Simulation summary

At the LDA level, zinc(II) oxide (remark: doubtful) shows an εs of 9.7. In experiments on it, the static permittivity is 9.26.
At the PBEsol level, CuAlTi2O6 (space group R3) (-2.25% biaxial strain parallel to (0001), zero out-of-plane strain) (remark: doubtful) shows an εs of 25.2.
At the PBEsol level, zinc-blende InP (space group F-43m) (remark: doubtful) shows an εs of 15.2. Experimentally, InP (F-43m) has a static permittivity of 12.4 (cubic).
At the PBEsol level, magnesia ((001) biaxial strain, ε = +1%) shows an εs of 10.5. In the lab, unstrained MgO (Fm-3m) shows a static permittivity of 9.83 (300 K, capacitance at 1 kHz).
According to PBEsol, alpha-quartz silicon dioxide ((0001) biaxial strain, ε = -1%) has an εs of 4.7. When unstrained SiO2 (quartz, P3121) is measured, the static permittivity is 4.52.
According to PBE, half-Heusler TaFeSb has an εs of 36.8.
According to PBEsol, Zn2Cd4SeTe5 (space group Pmm2) (remark: doubtful) has an εs of 12.9.
At the PBEsol level, ScGa2AlSe6 (space group R3) (remark: doubtful) shows an εs of 29.8.
According to PBE+D3(BJ), ordered CaCl1.5Br0.5 (space group P3m1) has an εs of 5.4.
At the PBEsol level, GeSiO4 (space group Cmmm) (+0.8% uniaxial strain along [100]) shows an εs of 12.4.
At the PBEsol level, ordered AlP0.25As0.5Sb0.25 (space group Pm) (remark: doubtful) shows an εs of 12.1.
According to PBEsol, K2TaSbO6 (space group Fm-3m) has an εs of 20.3.
According to PBEsol, titania (space group P3121) has an εs of 8.1. In the lab, TiO2 (phase not stated) shows a static permittivity of 100 (typical value).
According to PBEsol, CaCd2P2 (space group P-3m1) (remark: doubtful) has an εs of 22.0.
At the PBE level, beta-disodium disulfide (space group P63/mmc) (uniaxially strained by -1% along [0001]) (remark: doubtful) shows an εs of 8.1.
According to r²SCAN, hexagonal zinc(II) selenide has an εs of 9.3. Experimentally, ZnSe (zincblende, F-43m) has a static permittivity of 9.2.
According to PBEsol, AlAsO4 (space group P3221) has an εs of 5.3.
At the PBE level, ordered MgSe0.25Te0.75 (space group P3m1) ((0001) biaxial strain, ε = +0.5%) shows an εs of 8.1.
According to PBE, anatase hafnium dioxide ((001) biaxial strain, ε = -3%) has an εs of 11.6. When unstrained HfO2 (phase not stated) is measured, the static permittivity is 25 (298 K).
At the r²SCAN level, ordered Sn0.5Si0.5O2 (space group Cmmm) (strained +2.25% in shear between [001] and [010]) shows an εs of 12.6.
According to PBEsol, trisodium trithioarsenite (space group R3c) has an εs of 12.1.
At the PBEsol level, Tl2MoO6 (space group P-31m) (at the lattice parameters of In2MoO6) shows an εs of 56.5.
At the PBEsol level, AlN (space group Fm-3m) shows an εs of 18.1. In the lab, AlN (wurtzite, P63mc) shows a static permittivity of 8.5 (300 K).
At the PBE+D3(BJ) level, gallium monosulfide (space group P-6m2) ((0001) biaxial strain, ε = +1.5%) (remark: doubtful) shows an εs of 9.2. Measurements on unstrained GaS (P63/mmc) find a static permittivity of 8.63 (average over crystal directions).